First-principles data

We ran HSE06 on C8H10 (P21/c) and found that its calculated least direct gap is 5.27 eV and its calculated band gap with spin-orbit coupling is 5.24 eV.
We ran HSE06 on Tm4N2S3 (C2/m) (remark: 4f levels left out) and found that its calculated least direct gap is 2.44 eV.
When Na₅Ho₄Si₄O₁₆F (I4̄, tetragonal) is calculated with HSE06 (remark: 4f levels left out), the calculated least direct gap is 6.75 eV.
We ran HSE06 on C₁₃H₂₁Cl₂FN₂Pd (P1̄, triclinic) and found that its calculated least direct gap is 4.60 eV and its calculated band gap with spin-orbit coupling is 4.53 eV.
We ran HSE06 on CsBaZnF₆ (Imma, orthorhombic) and found that its calculated least direct gap is 1.65 eV.
We ran HSE06 on Na₃Ba₂USe₆ (C2/m, monoclinic) and found that its calculated least direct gap is 2.13 eV.
When Cs₆OBr₄ (R3̄c, rhombohedral) is calculated with HSE06, the calculated least direct gap is 3.14 eV and the calculated band gap with spin-orbit coupling is 3.14 eV.
We ran HSE06 on K₂MnGeCl₆ (P1̄, triclinic) and found that its calculated least direct gap is 3.85 eV.
We ran HSE06 on ZnAl₄As₄Se (R3m, rhombohedral) and found that its calculated least direct gap is 2.48 eV and its calculated band gap with spin-orbit coupling is 2.05 eV.
We ran HSE06 on Cs2MoCl6 (Fm-3m) and found that its calculated least direct gap is 1.65 eV.
When PaHIBr (R3m, rhombohedral) is calculated with HSE06, the calculated least direct gap is 0.29 eV.
When BeMnPaO₅ (C2/c, monoclinic) is calculated with HSE06, the calculated least direct gap is 3.83 eV and the calculated band gap with spin-orbit coupling is 3.83 eV.
We ran HSE06 on FeP₄O₁₂ (P1̄, triclinic) and found that its calculated least direct gap is 2.05 eV.
We ran r2SCAN on GdBe₂B₄O₈(BO₃) (Pna2₁, orthorhombic) and found that its calculated least direct gap is 4.66 eV.
We ran HSE06 on GaTi3VSe8 (R3m) and found that its calculated least direct gap is 0.78 eV.
We ran GW (G0W0 from r2SCAN) on zircon LuVO₄ and found that its calculated least direct gap is 5.14 eV, its quasiparticle weight at valence top is 0.75, its quasiparticle weight at conduction bottom is 0.76, its calculated band gap with spin-orbit coupling is 5.12 eV and its calculated least direct gap with spin-orbit coupling is 5.14 eV. As measured, it has a band gap of 3.87 eV (luminescence excitation spectra) and a band gap of 3.8 eV (single crystal).
We ran GW (G0W0 from r2SCAN) on Sr₂Ge₃O₈ (C2/m, monoclinic) and found that its calculated least direct gap is 5.79 eV, its quasiparticle weight at valence top is 0.78, its quasiparticle weight at conduction bottom is 0.85, its calculated band gap with spin-orbit coupling is 5.43 eV and its calculated least direct gap with spin-orbit coupling is 5.79 eV.
When Rb₂ZrF₆ (P3̄m1, trigonal) is calculated with HSE06, the calculated least direct gap is 9.14 eV and the calculated band gap with spin-orbit coupling is 9.13 eV.
When KTbTe₄ (P4/nbm, tetragonal) is calculated with HSE06 (remark: 4f levels left out), the calculated least direct gap is 1.60 eV, the calculated band gap with spin-orbit coupling is 0.61 eV and the calculated least direct gap with spin-orbit coupling is 1.53 eV.
When RaMnF6 (R-3m) is calculated with r2SCAN+U, the calculated least direct gap is 3.73 eV and the calculated band gap with spin-orbit coupling is 3.73 eV.
When La₂CuCoO₆ (R3̄, rhombohedral) is calculated with HSE06, the calculated least direct gap is 2.11 eV.
We ran HSE06 on LiAgO₂ (P4₂/mmc, tetragonal) and found that its calculated least direct gap is 2.84 eV and its calculated band gap with spin-orbit coupling is 2.13 eV.
When C10H12F2O2S (P21) is calculated with r2SCAN+rVV10, the calculated least direct gap is 3.85 eV.
We ran HSE06 on RbIrF₆ (R3̄m, rhombohedral) and found that its calculated least direct gap is 2.02 eV.
We ran r2SCAN+rVV10 on C₁₂H₁₈O₄ (P1̄, triclinic) and found that its calculated least direct gap is 5.21 eV.
When Ba₄Bi₂O (P2₁/m, monoclinic) is calculated with HSE06, the calculated least direct gap is 1.08 eV, the calculated band gap with spin-orbit coupling is 0.61 eV and the calculated least direct gap with spin-orbit coupling is 0.61 eV.
We ran HSE06 on Ca(NH₃)₂(BH₄)₂ (Pbcn, orthorhombic) and found that its calculated least direct gap is 7.17 eV and its calculated band gap with spin-orbit coupling is 7.17 eV.
When Na3NdPm2Te6 (C2/m) is calculated with r2SCAN+rVV10 (remark: 4f levels left out), the calculated least direct gap is 1.91 eV, the calculated band gap with spin-orbit coupling is 1.08 eV and the calculated least direct gap with spin-orbit coupling is 1.78 eV.
We ran HSE06 on CuAuIn₂S₄ (Fmm2, orthorhombic) and found that its calculated least direct gap is 1.75 eV, its calculated band gap with spin-orbit coupling is 1.76 eV and its calculated least direct gap with spin-orbit coupling is 1.76 eV.
When Bi₂(AsO₅)(OH) (Cm, monoclinic) is calculated with HSE06, the calculated least direct gap is 4.17 eV, the calculated band gap with spin-orbit coupling is 3.07 eV and the calculated least direct gap with spin-orbit coupling is 3.85 eV.
We ran HSE06 on BaFe2O4 (P6322) and found that its calculated least direct gap is 4.81 eV.
When FeCr3(PO4)6 (P1) is calculated with HSE06, the calculated least direct gap is 0.43 eV.